- HfZr7C4O (R3m): MS-PBEl density of states within about 0.4 eV of the Fermi level 0.400 states/eV per atom
- hexagonal neptunium tribromide (P63/m, No. 176): PBEsol+U largest spin moment on one atom 4.053 μB
- orthorhombic chlorine (Cmce, No. 64), uniaxial [100] strain of +2.25%: rev-vdW-DF2 volume 26.0 Å³/atom; vs measured: unstrained Cl (Cmce): volume = 28.86 Å³/atom (113 K, diffraction)
- cubic In3S4 (Fd-3m, No. 227): r2SCAN-L theoretical band gap 0.00 eV
- orthorhombic Ni2PdPt2Co3 (Pmmm, No. 47), uniaxial [001] strain of +2.4%: PBEsol+DMFT theoretical band gap 0.00 eV
- orthorhombic PbMgS2 (Pmc21, No. 26): DFT-r2SCAN volume 27.9 Å³/atom
- Bi2Te3 (R-3m): PET-OMAD-S (machine-learned potential) volume 32.3 Å³/atom; vs measured: volume = 33.95 Å³/atom (diffraction)
- Mg3Zn2S2Te3 (Imm2): PET-MAD-S 1.6 (machine-learned potential) shear modulus (Hill average) 19.29 GPa, Young's modulus (Hill average) 50.90 GPa, Poisson's ratio (Hill average) 0.319, longitudinal speed of sound in a polycrystal 4.270 km/s, transverse speed of sound in a polycrystal 2.201 km/s, elastic Debye temperature 244.2 K
- triclinic SnAg2SrS3Se (P1, No. 1): DFT-HSE06 theoretical smallest direct gap 1.861 eV
- cubic CuBGe4N4 (P-43m, No. 215): DFT-HSE06 theoretical smallest direct gap 2.072 eV
- CaZn2O3 (P3m1), at 6 GPa: GW (G₀W₀@PBE) theoretical band gap 2.45 eV
- LaYO3 (Imma): DD-r2SCANH theoretical band gap 6.08 eV
- hexagonal GaInS3 (P61, No. 169): DFT-PBEsol volume 23.2 Å³/atom
- SrZn2O3 (Immm): rigid-ion Morse (force field) (remark: without LO-TO splitting) top optical phonon 644 cm-1
- Ca4Mg2As2BiSb (Cm), +1% uniaxial strain along [001], other dimensions held: DFT-HSE06 theoretical band gap 1.56 eV
- tetragonal Al2Co2Ir2CuHf (P-4m2, No. 115), (001) plane strained biaxially by +3%: BLYP density of states within about 0.2 eV of the Fermi level 0.429 states/eV per atom
- hexagonal NiTiGe (P-62m, No. 189), at a pressure of 5 GPa: PET-OMat-S (machine-learned potential) volume 13.6 Å³/atom
- trigonal Cd4Hg2S3Se3 (P3m1, No. 156), (0001) plane strained biaxially by -0.8%: evGW0@r2SCAN theoretical band gap 0.84 eV
- Sn2Ge5Si (Pmm2): PET-OMat-S (machine-learned potential) energy of formation 0.06 eV/atom
- triclinic C10H22MgN4O16P4 (P-1, No. 2), at a pressure of 8 GPa: PET-OMAD-S+D3(BJ) (machine-learned potential) volume 7.3 Å³/atom; vs measured: C10H22MgN4O16P4 (P-1) at ambient pressure: volume = 9.42 Å³/atom (294 K, diffraction)
- orthorhombic yttrium oxide (Pbca, No. 61): DFT-HSE06 theoretical smallest direct gap 6.129 eV; vs measured: Y2O3 (Ia-3): band gap = 5.6 eV (approximate value)
- Ba7Bi3N2 (I4/mmm): mTASK density of states within about 0.4 eV of the Fermi level 0.614 states/eV per atom
- layered lithium cobalt oxide: DFT-PBEsol volume 7.9 Å³/atom; vs measured: volume = 8.06 Å³/atom (diffraction)
- monoclinic In5P3As2 (C2, No. 5): DFT-PBEsol shear modulus (Hill average) 29.94 GPa, Young's modulus (Hill average) 77.41 GPa, Poisson's ratio (Hill average) 0.293, Vickers hardness (empirical estimate) 4.521 GPa, longitudinal speed of sound in a polycrystal 4.464 km/s
- trigonal Cd2Hg2SeTe3 (P3m1, No. 156): MACE-MPA-0 (machine-learned potential) (remark: without LO-TO splitting) top optical phonon 158 cm-1
- rhombohedral CoMn3W2 (R-3m, No. 166): DFT-r2SCAN volume 12.0 Å³/atom
- tetragonal Cd2Sn2PbTe5 (I4mm, No. 107), with the lattice vectors of PbSn2Zn2Te5: DFT-PBEsol theoretical band gap 0.00 eV
- U2RhC2 (I4/mmm): DFT (LDA) density of states within about 0.2 eV of the Fermi level 1.758 states/eV per atom, spin polarisation near the Fermi level 39.79 %, largest spin moment on one atom 0.472 μB
- monoclinic AlAu (P21/m, No. 11), under uniaxial strain of +1.5% in the [001] direction, other dimensions fixed: DFT-HSE06 theoretical band gap 0.00 eV; vs measured: unstrained AlAu (monoclinic B31, P21/m): band gap = 0 eV (metallic, no gap)
- monoclinic palladium diselenide (P21/c, No. 14): r2SCAN+rVV10 volume 22.0 Å³/atom; vs measured: PdSe2 (Pbca): volume = 21.20 Å³/atom (diffraction)
- trigonal TiNb2GeC4 (P3m1, No. 156): vdW-DF3-opt2 volume 13.4 Å³/atom
- rhombohedral VSiC2 (R3m, No. 160): DFT-PBEsol volume 10.8 Å³/atom